Ba1 Mo2 O4 (I41/amd), in the unit cell of CaMo2O4
functional: DFT-HSE06
calculated band gap Eg: 1.7 eV

D022 TaAl3 (I4/mmm), [100], [001] shear strain component = +0.75%
functional: PET-OMAD-S (machine-learned potential)
remark: without LO-TO splitting
ω_max(Γ): 341 cm^-1

C1 N1 Si1 Zr1 (R3m), in the unit cell of AlZrCN
functional: DFT-r2SCAN
calculated band gap Eg: 0.0 eV

C2 Hf1 Si1 (Pmc21)
functional: B3LYP
calculated band gap Eg: 1.4 eV

Ba2 O7 Ta2 (Imma)
functional: DFT-PBEsol
lowest zone-centre optic mode frequency (negative when imaginary): -28.33 cm^-1

BaMgB2O5 (C2), +0.5% biaxial strain in the (100) plane
functional: DFT-PBEsol
remark: without LO-TO splitting
ω_max(Γ): 1354 cm^-1

Be1 Cd3 S4 (P-43m), (001) plane strained biaxially by +1%, remaining dimensions unchanged
functional: AM05
calculated band gap Eg: 1.6 eV

BaAu2Sn2 (I4/mmm)
functional: DFT-HSE06
bulk modulus: 61 GPa

Mg1 O6 Se1 Sn1 (P312)
functional: PBEsol+D3(BJ)
E_f: -1.4 eV atom⁻¹

BaCuAlSi2 (I-4m2)
functional: r²SCAN+SOC
volume per atom: 20 A^3/atom

Ge2 Mg1 O8 Zn3 (R-3m)
functional: rigid-ion Morse (force field)
volume per atom: 10 A^3/atom

In5 Li1 (P4/mmm)
functional: PET-OMat-S (machine-learned potential)
volume per atom: 25 A^3/atom

Cs3RbCu2P2 (Pm)
functional: r²SCAN+D4+SOC
volume per atom: 32 A^3/atom

Ca1 Mg1 Te2 (R-3m)
functional: ωB97X
calculated band gap Eg: 6.5 eV

Co2 Ga1 Hf1 (P4/mmm), -3% biaxial strain parallel to (001)
functional: DFT-PBEsol
remark: without LO-TO splitting
ω_max(Γ): 256 cm^-1

La1 Pt2 Si2 Zn1 (P-3m1)
functional: DFT-r2SCAN
crystal density: 9.920 g/cm³
average nearest-neighbor distance ⟨dNN⟩: 2.614 Å
unit cell dimension a: 4.207 Å
c: 7.105 Å
average distance from the Zn site to its 12 nearest neighbors: 2.771 Å

B2 Bi5 Ga2 In1 (R3m), in the unit cell of InGa2B2Sb5
functional: PET-MAD-S 1.6 (machine-learned potential)
remark: without LO-TO splitting
ω_max(Γ): 517 cm^-1

K2 S1 (Fm-3m)
functional: DFT-PBEsol
isotropic shear modulus μ (Hill approximation): 10.16 GPa
Hill-averaged Young's modulus: 26.21 GPa
elastic tensor component C11: 36.78 GPa
elastic tensor component C12: 12.76 GPa
elastic tensor component C44: 9.09 GPa

Al1 As1 Se1 Si1 (P3m1), -1% uniaxial deformation along [11-20]
functional: HISS+SOC
calculated band gap Eg: 1.9 eV

Ca4PCl5 (C2/m), on the lattice of Ca4PBr5
functional: DFT-PBEsol
remark: without LO-TO splitting
ω_max(Γ): 276 cm^-1

scheelite ZrGeO4, (100) plane strained biaxially by +1.6%, remaining dimensions unchanged
functional: HLE17
calculated minimum direct band gap: 4.326 eV

Al2 Ca1 Se4 (I-4)
functional: DFT (LDA)
directionally averaged hole effective mass (harmonic mean): 0.922 m_e

Ga1 Lu2 N5 Y2 (R-3m)
functional: DFT-HSE06
calculated minimum direct band gap: 2.097 eV
directionally averaged hole effective mass (harmonic mean): 0.481 m_e
isotropic shear modulus μ (Hill approximation): 83.86 GPa
Hill-averaged Young's modulus: 218.4 GPa
elastic tensor component C11: 324.7 GPa
elastic tensor component C12: 140.1 GPa

Pt2 Rh1 Zn1 (Cmmm), -1.5% biaxial strain parallel to (001)
functional: r²SCAN+SOC
volume per atom: 14 A^3/atom

Al1 Ir1 Ti1 Zn1 (F-43m), -3% uniaxial deformation along [111]
functional: MS0
calculated minimum direct band gap: 0.907 eV

CuGePSe (R3m)
functional: DFT-HSE06
volume per atom: 20 A^3/atom

O6 Si2 Ti1 (C2)
functional: DFT (LDA)
alloy formation enthalpy from the P3221 parent compounds SiO2 and TiO2: 5.419 meV per atom

Al2 La1 Mg1 Pt2 (P-3m1)
functional: r²SCAN+SOC
E_f: -1.0 eV atom⁻¹

Ag5 Mg1 Sr1 (I-4m2), -0.75% uniaxial deformation along [001]
functional: DFT-r2SCAN
volume per atom: 21 A^3/atom

TaB (Cmcm), +0.8% biaxial strain in the (001) plane
functional: DFT-r2SCAN
unit cell dimension a: 3.303 Å
cell length b: 8.756 Å
c: 3.141 Å
crystal density: 14.02 g/cm³
average nearest-neighbor distance ⟨dNN⟩: 2.141 Å
minimum first-shell coordination distance d_min of Ta: 2.400 Å
experiment: TaB (Cmcm): a = 3.28, b = 8.67, c = 3.15 Å (polycrystal, X-ray diffraction, on the paper's own axes); unstrained TaB (CrB type, Cmcm): density 14190 kg/m³

2Ha-TaSe2
functional: rVV10
remark: without LO-TO splitting
ω_max(Γ): 249 cm^-1

Cl1 F1 O6 Sc2 Te2 (Pm)
functional: DFT-PBEsol
S-wave velocity of the polycrystalline material: 2.053 km/s
Debye temperature (elastic): 265.3 K